Computed values

At the EAM (force field) level, L10 AuCu (at 1.5 GPa) (remark: doubtful: it relaxed to a cell whose proportions differ from the given one's by over 8%) shows a volume per atom of 14 A^3/atom. In the lab, AuCu (P4/mmm) at ambient pressure shows a volume of 14.39 Å³/atom (diffraction).
At the PET-OMat-S (machine-learned potential) level, ScNi<sub>2</sub>Se<sub>3</sub>F [P-6m2] shows a volume per atom of 17 A^3/atom.
According to MACE-MPA-0 (machine-learned potential), Tl<sub>2</sub>La<sub>2</sub>Sb<sub>2</sub>O [Imm2] has a volume per atom of 29 A^3/atom.
According to PET-OMat-S (machine-learned potential), AlPt [R-3m] has a volume per atom of 15 A^3/atom.
According to DFT-PBEsol, ordered CdSe<sub>0.4</sub>Te<sub>0.6</sub> [I-4m2] has a volume per atom of 32 A^3/atom.
According to DFT-PBE, BaYbPCl [R3m] has a volume per atom of 30 A^3/atom.
At the PET-OMAD-S (machine-learned potential) level, KBi2 [Fd-3m] shows a volume per atom of 35 A^3/atom.
According to DFT (r2SCAN), β-strontium disilicide [I4<sub>1</sub>/amd] (-2.4% uniaxial strain along [001]) has a volume per atom of 23 A^3/atom. Experimentally, unstrained SrSi2 (I41/amd) has a volume of 22.63 Å³/atom (diffraction).
According to DFT-PBE, ordered In<sub>0.25</sub>Ga<sub>0.25</sub>Al<sub>0.5</sub>N [Cm] (-2% biaxial strain in the (001) plane) has a volume per atom of 12 A^3/atom.
According to DFT (r2SCAN), matlockite-type BaFBr [P4/nmm] has a volume per atom of 25 A^3/atom. Experimentally, it has a volume of 25.20 Å³/atom (diffraction).
At the SevenNet-0 (machine-learned potential) level, yttrium monosilicide (YSi) [Fm-3m] shows a volume per atom of 25 A^3/atom.
At the Stillinger-Weber (force field) level, Cd<sub>2</sub>HgS<sub>3</sub> [I-4m2] (+1% biaxial strain in the (001) plane) shows a volume per atom of 25 A^3/atom.
At the DFT-PBEsol level, ordered Mg<sub>0.375</sub>Cd<sub>0.125</sub>Hg<sub>0.5</sub>O [Pm] shows a volume per atom of 15 A^3/atom.
According to DFT (r2SCAN), LaRhGe3 [I4mm] (-2.4% biaxial strain in the (110) plane) has a volume per atom of 19 A^3/atom.
According to SevenNet-0 (machine-learned potential), SmYO<sub>2</sub>F<sub>2</sub> [R3m] has a volume per atom of 14 A^3/atom.
According to PET-OMAD-S (machine-learned potential), GaAl4Sb5 [Imm2] (-1.5% biaxial strain in the (010) plane) has a volume per atom of 28 A^3/atom.
According to DFT (LDA), Ga<sub>2</sub>AlBAs<sub>4</sub> [Cm] has a volume per atom of 20 A^3/atom.
According to PET-MAD-S 1.6 (machine-learned potential), Ge2SiC [Pmm2] has a volume per atom of 17 A^3/atom.
At the DFT-PBE level, In<sub>3</sub>Cu<sub>5</sub>O<sub>4</sub> [Pm] (at 1.5 GPa) shows a volume per atom of 16 A^3/atom.
According to DFT-PBE, Sn5Ge2Si3 [R3m] has a volume per atom of 29 A^3/atom.
At the DFT-PBE level, ZrPtSn [F-43m] shows a volume per atom of 22 A^3/atom.
At the DFT-PBEsol level, SnTiO<sub>2</sub>Se [Pmm2] (at 20 GPa) shows a volume per atom of 14 A^3/atom.
At the rigid-ion Morse (force field) level, zirconium dioxide (ZrO<sub>2</sub>) [Pca2<sub>1</sub>] (-3.6% biaxial strain in the (100) plane) shows a volume per atom of 11 A^3/atom. Measurements on unstrained ZrO2 (Pca21) find a volume of 11.28 Å³/atom (diffraction).
At the PBE+U level, Cs<sub>2</sub>CrOF<sub>4</sub> [Cmcm] shows a volume per atom of 22 A^3/atom.